- Mo: revPBE D(E) averaged from about 0.2 eV below to about 0.2 eV above E<sub>F</sub> 0.625 states/eV per atom, mean Fermi velocity ⟨v<sub>F</sub>⟩ 7.831 10⁵ m/s
- ferberite (WFeO<sub>4</sub>), nonmagnetic calculation: DFT-PBEsol (remark: doubtful: the average over energy may be far from the value at the Fermi level itself, and can even change the other way) D(E) averaged from about 0.4 eV below to about 0.4 eV above E<sub>F</sub> 0.638 states/eV per atom
- ordered CdS<sub>0.5</sub>Se<sub>0.5</sub>, 2D form: PBE0@PBE theoretical smallest direct gap 3.371 eV
- Cr<sub>2</sub>SeO<sub>4</sub>F<sub>2</sub> (space group C2/c, no. 15): PBE+U maximum spin magnetic moment on a single atom 3.750 Bohr magnetons
- ordered W<sub>0.5</sub>Mo<sub>0.5</sub>S<sub>0.75</sub>Se<sub>1.25</sub> (space group P3m1, no. 156): PBE+D3(BJ) min. optical phonon freq. at Γ (imag. as negative) 19.32 cm^-1
- In<sub>6</sub>SbAs<sub>2</sub>P<sub>3</sub> (space group P31m, no. 157), ε<sub>biax</sub> = -1% in the (0001) plane: PET-MAD-S 1.6 (machine-learned potential) (remark: without LO-TO splitting) top zone-centre optical mode 313 cm^-1
- Ga<sub>2</sub>MgH<sub>8</sub> (space group P-3m1, no. 164): rev-vdW-DF2 calculated density 2.071 g/cm^3, ⟨d<sub>NN</sub>⟩ 1.618 Å, a-axis length 5.236 Å, unit cell dimension c 5.802 Å, mean Ga-site bond distance (CN = 4) 1.596 Å
- CsRbSnF6 (space group P-3m1), P-3m1 order with 100% unlike pairs: SevenNet-l3i5+D3(BJ) (machine-learned potential) Voigt–Reuss–Hill shear modulus 11.49 GPa, polycrystalline Young's modulus (Hill) 29.79 GPa, highest Γ-point phonon frequency of the simulation cell 534.2 cm^-1, configurational energy (P3m1 ordering taken as zero) -0.112 meV per atom
- Ti<sub>2</sub>WHfSi<sub>4</sub> (space group Pm, no. 6), ε<sub>biax</sub> = -1.5% in the (001) plane: DFT-PBEsol volume per atom 14.6 Å³ per atom
- Pb<sub>2</sub>Th<sub>3</sub> (space group P4/mbm, no. 127): DFT-r2SCAN formation energy -0.43 eV atom⁻¹
- ordered Hf<sub>0.5</sub>Ti<sub>0.5</sub>N (space group P-6m2, no. 187), cell parameters taken from HfZrN<sub>2</sub>: optB88-vdW (remark: doubtful) mean Fermi velocity ⟨v<sub>F</sub>⟩ 3.467 10⁵ m/s
- Sn<sub>3</sub>La<sub>5</sub> (space group P6<sub>3</sub>/mcm, no. 193): DFT-PBE D(E) averaged from about 0.4 eV below to about 0.4 eV above E<sub>F</sub> 1.094 states/eV per atom
- ScLaO<sub>3</sub> (space group C2/m, no. 12), ε<sub>biax</sub> = -1.5% in the (100) plane: DFT-r2SCAN average electron effective mass 1.02 m0
- ordered In<sub>0.5</sub>Ga<sub>0.25</sub>Al<sub>0.25</sub>N (space group P3m1, no. 156), ε<sub>biax</sub> = +1% in the (0001) plane: GW (G0W0@PBEsol) theoretical band gap 1.15 eV
- Zn<sub>3</sub>S<sub>2</sub>Se (space group P3m1, no. 156), at p = 3 GPa: PBE0 theoretical smallest direct gap 3.650 eV
- Li2NiH4 (space group I4/mmm): GW (G0W0@PBE) theoretical band gap 1.39 eV
- 2H-WSe<sub>2</sub>: GW (G0W0@PBE) (remark: doubtful) theoretical smallest direct gap 2.209 eV; vs expt.: smallest direct gap 1.69 eV (0 K, reflectance of the A exciton)
- Ir<sub>2</sub>PtTiSi<sub>4</sub> (space group Pm, no. 6), under uniaxial strain of +1.5% in the [001] direction: DFT-PBEsol volume per atom 14.8 Å³ per atom
- ordered Hf<sub>0.5</sub>Zr<sub>0.5</sub>Se<sub>2</sub> (space group P2<sub>1</sub>/m, no. 11): DFT-PBEsol mean radius of the first coordination shell around the selenium site 3.028 Å
- Cu2Al2Se3Te (space group C2), -0.8% uniaxial strain along [100]: DFT-PBE theoretical band gap 0.82 eV
- ordered W<sub>0.5</sub>Mo<sub>0.5</sub>S<sub>2</sub>, 2D form, uniaxial Δa/a<sub>0</sub> = +0.75%, with a the shortest lattice vector: DFT-PBEsol average electron effective mass 0.40 m0
- CoVSi (space group F-43m, no. 216): DFT-PBEsol volume per atom 12.8 Å³ per atom; vs expt.: CoVSi (Pnma): volume 12.23 Å³/atom (293 K, diffraction)
- CuPt-type In<sub>0.5</sub>Al<sub>0.5</sub>P, at p = 0.5 GPa: GFN1-xTB (tight binding) volume per atom 23.6 Å³ per atom
- Pt2WGa (space group Fm-3m): DFT-PBEsol (remark: without LO-TO splitting) top zone-centre optical mode 150 cm^-1